Q: What does DFT-r2SCAN give for In₂YRbBr₆ (R3, #146)?
A: The me* is 1.88 m_e.

Task: estimate the DFT-PBEsol result for Co2AgGa2 (P-3m1).
Answer: transverse sound velocity vt of the polycrystalline aggregate 2.017 km s⁻¹ and Debye temperature derived from elastic moduli 280.8 K

Task: estimate the WC result for Ge₃TiO₈ (Pmmm, #47).
Answer: average volume per atom 9.9 Å³/atom

Task: estimate the DFT-PBEsol result for TiBaN₂ (P4/nmm, #129).
Answer: lowest Γ-point phonon frequency excluding acoustic modes (imaginary reported as negative) 81.75 1/cm

Task: estimate the PET-OMAD-S (machine-learned potential) result for GaIn₂As₂P (Cm, #8) (remark: without LO-TO splitting).
Answer: highest-frequency Γ mode without LO–TO splitting 337 1/cm

Q: What does r²SCAN+D3(BJ)-ATM give for Hf5Se (C2/m)?
A: The average volume per atom is 20.7 Å³/atom.

Q: What does DFT-HSE06 give for Al₂NP (P3m1, #156) (at 1.5 GPa)?
A: The theoretical band-gap energy is 0.26 eV.

Task: estimate the MS0 result for Ni₄TaHfSi₄ (Cmmm, #65).
Answer: average volume per atom 12.8 Å³/atom

Task: estimate the DFT-HSE06 result for WTaN₂ (P6̄, #174).
Answer: electronic DOS in a window of about ±0.4 eV centered on the Fermi energy 0.357 states/eV per atom

Task: estimate the DFT-r2SCAN result for HgP₂ (C2/m, #12) (remark: without LO-TO splitting).
Answer: highest-frequency Γ mode without LO–TO splitting 517 1/cm

Task: estimate the DFT-PBEsol result for GaAlLu₆N₂ (Fm3̄m, #225) (on the lattice of Sc6AlGaN2).
Answer: electronic DOS in a window of about ±0.2 eV centered on the Fermi energy 0.294 states/eV per atom

Q: What does PBE0 give for Ga₃InP₄ (Pm, #6)?
A: The theoretical minimum direct band gap is 2.508 eV.

Task: estimate the DFT (LDA) result for Mg3ZnO4 (Cmmm).
Answer: theoretical minimum direct band gap 3.660 eV

Task: estimate the DFT (LDA) result for AlNiRuTi (F4̄3m, #216) (on the lattice of TiRuRhAl).
Answer: electronic DOS in a window of about ±0.2 eV centered on the Fermi energy 0.749 states/eV per atom, average Fermi velocity 3.258 10⁵ m/s and largest atomic spin magnetic moment 0.000 μ_B

Task: estimate the DFT-r2SCAN result for antifluorite Mg2Ge (Fm-3m).
Answer: average volume per atom 21.4 Å³/atom

Task: estimate the DFT-r2SCAN result for Bi₃Rb₃Te₂SSe₃ (Cm, #8).
Answer: density ρ 5.728 g/cm³, average distance from each atom to its closest neighbor 3.052 angstrom, cell length a 7.589 angstrom, length of lattice vector b 13.18 angstrom, cell length c 8.554 angstrom and lattice angle β of the conventional cell 107.5 °

Q: What does DFT-PBEsol give for Co₂LaB₂ (I4/mmm, #139) (at 12 GPa)?
A: The electronic DOS in a window of about ±0.2 eV centered on the Fermi energy is 0.408 states/eV per atom, the Drude plasma energy ħω_p averaged over directions is 4.274 eV, the intraband plasma frequency ωp (E ∥ ab) is 3.696 eV, the ħω_p,c is 5.241 eV, the orientation-averaged ρλ product is 12.30 10⁻¹⁶ Ω m² and the ρ0λ within the basal plane is 15.91 10⁻¹⁶ Ω m².

Q: What does DFT-r2SCAN give for orthorhombic perovskite yttrium indium oxide (-0.8% biaxial strain in the (010) plane)?
A: The average volume per atom is 12.9 Å³/atom.
When unstrained YInO3 (P63cm) is measured, the volume is 13.86 Å³/atom (diffraction).

Q: What does rev-vdW-DF2 give for SnAl₄Pt (P4/mmm, #123)?
A: The theoretical band-gap energy is 0.00 eV.

Q: What does DFT-r2SCAN give for Hf2ZrLiN (P4/mmm)?
A: The (ρλ)_c is 12.77 10⁻¹⁶ Ω m².

Q: What does PET-OMAD-S (machine-learned potential) give for Sn₄SiGe₅ (R3m, #160)?
A: The second-order elastic constant C44 is 20.96 GPa, the VRH Poisson's ratio is 0.302, the theoretical Vickers hardness (Hv, empirical model) is 3.574 GPa, the vL (polycrystal) is 3.953 km s⁻¹, the transverse sound velocity vt of the polycrystalline aggregate is 2.106 km s⁻¹ and the Debye temperature derived from elastic moduli is 233.7 K.

Q: What does PET-OMAD-S (machine-learned potential) give for Pb₂Si₂CGe₃ (Cm, #8)?
A: The Debye temperature derived from elastic moduli is 249.6 K.

Q: What does PET-MAD-S 1.6 (machine-learned potential) give for Cd₃ZnMg₂Se₃Te₃ (Cm, #8)?
A: The polycrystalline shear modulus in the Voigt-Reuss-Hill approximation is 16.89 GPa, the Hill Young's modulus EH is 44.74 GPa, the highest Gamma-point phonon wavenumber of the calculated cell is 255.8 1/cm, the mixing energy relative to MgCdSeTe and ZnCdSeTe in the R3m structure is 1.608 meV/atom, the VRH Poisson's ratio is 0.325 and the vL (polycrystal) is 3.631 km s⁻¹.

Task: estimate the MACE-MPA-0 (machine-learned potential) result for delafossite LaCuO2 (R-3m) (remark: without LO-TO splitting).
Answer: highest-frequency Γ mode without LO–TO splitting 618 1/cm
In experiments on it, the highest zone-centre phonon is 652 cm⁻¹ (3-layer polytype, powder, Raman).

Task: estimate the PET-OMAD-S (machine-learned potential) result for ZnBe₃Se₄ (P4̄3m, #215).
Answer: average volume per atom 18.2 Å³/atom

Task: estimate the PBEsol+DMFT result for Pd3PtAg2S6 (P-3m1) (at 4 GPa).
Answer: largest paramagnetic-state d-shell local moment at long times 0.027 μ_B and maximum short-time (τ = 0) d-shell moment 0.864 μ_B

Task: estimate the DFT-PBEsol result for CuPtPS₂ (Cmc2₁, #36).
Answer: lowest Γ-point phonon frequency excluding acoustic modes (imaginary reported as negative) 88.32 1/cm

Q: What does DFT-HSE06 give for Pt2SiGe3 (P3m1)?
A: The ΔEf is -0.10 eV atom⁻¹.

Task: estimate the PET-OMAD-S (machine-learned potential) result for Zn₃MgSe₃Te (P3m1, #156) (+1% biaxial strain in the (11-20) plane, other dimensions held).
Answer: E_strained − E_unstrained 1.878 meV/atom and direction-averaged in-plane stress σip (positive for tension) 1.192 GPa

Task: estimate the MACE-MPA-0 (machine-learned potential) result for AlGaPtRu (F4̄3m, #216).
Answer: ΔEf -0.67 eV atom⁻¹

Q: What does RPA@r²SCAN give for Ga₂CuNi (I4̄m2, #119)?
A: The ΔEf is -0.21 eV atom⁻¹.

Q: What does DFT-r2SCAN give for SnCu₃ (P6₃/mmc, #194) (-1.5% biaxial strain in the (11-20) plane) (remark: without LO-TO splitting)?
A: The highest-frequency Γ mode without LO–TO splitting is 237 1/cm.